## SnFeCaSrO6 [F-43m]
r2SCAN+U results
principal component of the electric field gradient at the strontium site: 0.00 ×10²¹ V/m²
principal component of the electric field gradient at the calcium site: 0.00 ×10²¹ V/m²
principal component of the electric field gradient at the iron site: 0.00 ×10²¹ V/m²
principal component of the electric field gradient at the tin site: 0.00 ×10²¹ V/m²
principal component of the electric field gradient at the oxygen site: 10.8 ×10²¹ V/m²
electric field gradient asymmetry η at the oxygen nucleus: 0.12

## Ni5Pr [P6/mmm]
DFT-r2SCAN results
mean atomic volume: 13.9 Å^3/atom
measured: volume 14.12 Å³/atom (diffraction)

## In9Sr2Ba [R-3m]
DFT-r2SCAN results
remark: metallic, and in good metals electrons carry most of the heat
K/G: 5.34
longitudinal speed of sound: 2.77 km/s
transverse sound velocity: 1.07 km/s
average acoustic velocity: 1.21 km/s
Debye temperature: 117 K
minimum lattice thermal conductivity: 0.29 W/m-K

## Ti3ScS6 [P-1]
DFT-r2SCAN results
shear modulus: 47.5 GPa
Young's modulus (Y): 115 GPa
Poisson's ratio: 0.21
mass per unit volume: 3.29 g/cc
hydrostatic bulk modulus: 65.1 GPa
A_U: 0.09

## Sn3Y [Cmcm]
DFT-r2SCAN results
hyperbolic window width: 0.00 eV
mean imaginary dielectric constant ε₂ due to interband transitions at wavelengths of 800 to 2500 nm: 46

## Tl2AgICl4 [P2/m]
r2SCAN+rVV10 results
E_form: -0.80 eV atom⁻¹

## FeLi3HP2O8 [P-1]
DFT-HSE06 results
magnitude of the largest Fe magnetic moment within atomic spheres: 3.46 μ_B

## Sr6YGaB6O18 [R-3]
DFT-r2SCAN results
occupation n_4d per Y atom: 1.1
centre of gravity of the occupied Y 4d states with respect to the top of the valence band: -3.10 eV
occupation n_4s per Ga atom: 0.5
centre of gravity of the occupied Ga 4s states with respect to the top of the valence band: -6.89 eV
occupation n_4p per Ga atom: 0.8
centre of gravity of the occupied Ga 4p states with respect to the top of the valence band: -4.75 eV

## InPd2SrSi [P4/nmm]
DFT-r2SCAN results
Fermi-level DOS projected onto Sr 4d orbitals (per eV per Sr atom): 0.54
Fermi-level DOS projected onto Pd 4d orbitals (per eV per Pd atom): 0.27
Fermi-level DOS projected onto In 5s orbitals (per eV per In atom): 0.053
Fermi-level DOS projected onto In 5p orbitals (per eV per In atom): 0.72
Fermi-level DOS projected onto Si 3p orbitals (per eV per Si atom): 0.60

## Sn2V3Nb3 [R32]
DFT-r2SCAN results
saturation magnetisation μ_0M_s: 0.21 T
spin polarisation P(E_F): -45 %

## TiBaTeO6 [P-31c]
DFT-r2SCAN results
highest O NQR frequency: 1.68 MHz

## ZnY4 [C2/m]
DFT-r2SCAN results
elastic constant C44: 36.4 GPa
elastic constant C55: 12.3 GPa
elastic constant C66: 35.6 GPa
elastic constant C15: 8.2 GPa
elastic constant C25: -0.7 GPa
elastic constant C35: -12.8 GPa